DFT-PBE gives the (111) surface of Tl2WCl6 (Fm-3m) (11.6 Å film) a theoretical band-gap energy of 0.0 eV. LDA (VWN) predicts that a nanosheet of gallium(II) sulfide has a theoretical band-gap energy of 2.4 eV. DFT (LDA) gives a nanosheet of Bi2Sb2Se3Te3 (Cm, No. 8) (2 monolayers) a theoretical band-gap energy of 0.4 eV. DFT (LDA) predicts that a (101) slab of germanium oxide (thickness ≈ 7 Å) has a theoretical band-gap energy of 1.1 eV. HSE06@PBE gives a nanosheet of Ga6Te5Se a theoretical band-gap energy of 2.2 eV. r2SCAN+rVV10 predicts that a nanosheet of 3R-MoSSe (2 monolayers) has a theoretical band-gap energy of 1.0 eV. Experiment gives MoSSe (P3m1) an optical gap of 1.78 eV (film, 1 layer, 0 K, photoluminescence of the neutral exciton). hybrid DFT (HSE06) predicts that a (11-20) slab of magnesium germanium nitride (P3m1, No. 156) (d_slab = 6.4 Å) has a theoretical band-gap energy of 2.2 eV. Experiment gives MgGeN2 (Pna21) a band gap of 4.28 eV (film, optical transmittance). DFT-PBE predicts that the (11-20) surface of CdZnO2 (P3m1) (6.9 Å film) has a theoretical band-gap energy of 0.9 eV.